PW91 predicts that NbP [I4₁md, no. 109] (remark: doubtful: it includes the strain energy of another functional's geometry) has an E_f of -1.04 eV per atom. PBE+D3(BJ) gives Zn2Sn2Se3Te3 [Cm] an E_f of -0.20 eV per atom. rev-vdW-DF2 predicts that SnSb₂Te₄ [R3̄m, no. 166] has an E_f of -0.18 eV per atom. Measurements on it find a formation enthalpy of -143.6 kJ/mol (powder, 298 K, EMF of concentration cells). SevenNet-0 (machine-learned potential) predicts that Ga₂Al₂SiO₈ [C2/m, no. 12] has an E_f of -2.50 eV per atom. GGA-PBEsol gives ZrTaMo2Si8 [C222] an E_f of -0.53 eV per atom. MACE-MPA-0+D3(BJ) (machine-learned potential) gives Hf₂Se₃S [P3̄m1, no. 164] an E_f of -1.46 eV per atom. GGA-PBE gives Ta₂VB₆ [R3̄m, no. 166] an E_f of -0.67 eV per atom. SCAN gives Sr₂PbTiO₆ [I4/m, no. 87] (remark: doubtful: it includes the strain energy of another functional's geometry) an E_f of -2.70 eV per atom. optB88-vdW gives ZrTiN2 [R-3m] (remark: doubtful: it includes the strain energy of another functional's geometry) an E_f of -2.14 eV per atom. r2SCAN+rVV10 predicts that RuCoNi [P2₁/m, no. 11] (remark: doubtful: it includes the strain energy of another functional's geometry) has an E_f of 0.18 eV per atom. GGA-PBEsol gives Mg₄ZnO₅ [Immm, no. 71] an E_f of -2.49 eV per atom. MACE-MPA-0 (machine-learned potential) gives PdInSn [P3m1, no. 156] an E_f of -0.28 eV per atom. GGA-PBE predicts that Lu₂CoRu₅B₄ [Cmmm, no. 65] (remark: doubtful: it includes the strain energy of another functional's geometry) has an E_f of -0.43 eV per atom. r2SCAN meta-GGA predicts that ScNbO₄ [Pc, no. 7] (remark: doubtful: it includes the strain energy of another functional's geometry) has an E_f of -3.36 eV per atom. DFT-LDA predicts that Na2PtH6 [Fm-3m] (remark: doubtful: it includes the strain energy of another functional's geometry) has an E_f of -0.50 eV per atom. GGA-PBEsol gives NbTiN₂ [P3̄m1, no. 164] an E_f of -1.43 eV per atom. GGA-PBEsol predicts that CoNiAs₂ [P3̄m1, no. 164] (remark: doubtful: it includes the strain energy of another functional's geometry) has an E_f of -0.31 eV per atom. GGA-PBEsol gives Cs₂TeSe₄ [C2/m, no. 12] an E_f of -0.65 eV per atom. DFT-LDA gives a 2D sheet of Hf₄ZrSe₁₀ [C2/m, no. 12] (1 layer) (remark: doubtful: it includes the strain energy of another functional's geometry) an E_f of -1.31 eV per atom. GGA-PBE predicts that K2Se3 [Cmc21] has an E_f of -0.81 eV per atom. GGA-PBE gives In2Ga2AlAs5 [R3m] an E_f of -0.31 eV per atom. DFT-LDA predicts that In₂SeS [R3m, no. 160] (remark: doubtful: it includes the strain energy of another functional's geometry) has an E_f of -0.53 eV per atom. r2SCAN meta-GGA predicts that CuPt-ordered InAlP₂ (remark: doubtful: it includes the strain energy of another functional's geometry) has an E_f of -0.53 eV per atom. PET-MAD-S 1.6 (machine-learned potential) gives beta-NaS an E_f of -1.04 eV per atom. Measurements on NaS (P63/mmc) find a formation enthalpy of -1.03 eV/atom (powder, 298.15 K, experimental value quoted from the National Bureau of Standards tables).